- GaAl3PAs3 (#6), at the lattice parameters of InAl3PAs3: PBEsol+D3(BJ) calculated minimum direct band gap 1.072 eV
- W3MoSe8 (#187), at the lattice parameters of W3MoS8: rSCAN calculated minimum direct band gap 1.512 eV
- YAlO3 (R-3c), -1.5% biaxial strain in the (0001) plane: HSE06@PBE calculated minimum direct band gap 7.095 eV
- Al5Sb3As2 (I-4m2): GGA-PBEsol calculated minimum direct band gap 0.995 eV
- MgHgZnS3 (#156), biaxially strained by -1.6% in the (0001) plane: PW91 calculated minimum direct band gap 0.904 eV
- Al4AsSb3 (#8), biaxially strained by +1.5% in the (010) plane: GLLB-SC calculated minimum direct band gap 1.525 eV
- Mg4GeSiO8 (#156): LAK calculated minimum direct band gap 4.640 eV
- CsRbAl2Cl6 (#216): HSE06@PBE calculated minimum direct band gap 3.329 eV
- t-Se, biaxially strained by +1% in the (0001) plane: LDA (VWN) calculated minimum direct band gap 1.016 eV; vs experimental value: unstrained Se (P3221): smallest direct gap 1.95 eV (at an unstated temperature)
- Ba2ZrTiO6 (#123), uniaxially strained by +2.4% along [100]: GGA-PBE calculated minimum direct band gap 2.301 eV
- PbCaHf2O6 (P4/mmm): r²SCAN calculated minimum direct band gap 3.520 eV
- B2PN (P-4m2), -2.4% biaxial strain in the (001) plane, other dimensions held: r²SCAN calculated minimum direct band gap 0.640 eV
- Ge: r²SCAN calculated minimum direct band gap 0.352 eV
- Mg3ZnO4 (#166), uniaxially strained by -1% along [11-20]: r²SCANh calculated minimum direct band gap 4.782 eV
- AgBiNCl (#160), 0.5 GPa: r²SCAN calculated minimum direct band gap 1.616 eV
- HfSnO4 (#166): HSE06@PBE calculated minimum direct band gap 4.518 eV
- NaH2OCl (#63), 3 GPa: LDA calculated minimum direct band gap 5.224 eV
- 2H-GaP, +1.6% biaxial strain parallel to (10-10), zero out-of-plane strain: GW (G₀W₀@PBE) calculated minimum direct band gap 1.923 eV; vs experimental value: GaP (wurtzite, P63mc): band gap 2.13 eV (nanostructure, 4 K)
- matlockite PbFCl, biaxially strained by -3% in the (001) plane: RPBE calculated minimum direct band gap 3.662 eV; vs experimental value: unstrained PbFCl (P4/nmm): band gap 5.2 eV (single crystal, reflection spectroscopy)
- ZrO2 (#137): PBE0 calculated minimum direct band gap 6.581 eV; vs experimental value: ZrO2 (tetragonal, P42/nmc): smallest direct gap 5.87 eV (film, nanostructure, 5 nm layers in Al2O3 nanolaminate, Al2O3 absorption subtracted, optical transmission and reflection)
- InGaP2 (#156): HSE calculated minimum direct band gap 1.329 eV; vs experimental value: Ga0.5In0.5P (alloy, F-43m): band gap 1.85 eV (direct)
- Ga2PSb (#115): PBE+D3(BJ) calculated minimum direct band gap 0.297 eV
- LuInAl2O6 (#8), at the lattice parameters of ScInAl2O6: r²SCAN calculated minimum direct band gap 4.311 eV
- rock-salt NaCl (Fm-3m), on the lattice of AgCl: GW (G₀W₀@PBE) calculated minimum direct band gap 8.552 eV; vs experimental value: unstrained NaCl (Fm-3m): band gap 9.0 eV (approximate, optical absorption)
- Pb2BiTaO6 (#38): HSE calculated minimum direct band gap 2.842 eV
- ZrSSe, 2D sheet: HSEsol calculated minimum direct band gap 1.989 eV
- natrite (Na2CO3): mBJ calculated minimum direct band gap 7.553 eV
- SnGeSi2O8 (#6): GGA-PBEsol calculated minimum direct band gap 2.281 eV
- BiSbCl6, sheet: HSE calculated minimum direct band gap 3.764 eV
- Sn3GeO8 (#71), applied [010]–[100] shear of +2.25%: HSE06@PBE calculated minimum direct band gap 2.424 eV
- SrZrO3 (Pnma), -3% uniaxial strain along [010], other dimensions held: r²SCAN calculated minimum direct band gap 4.359 eV
- SrCaTi2O6 (#123): HSE03 calculated minimum direct band gap 3.427 eV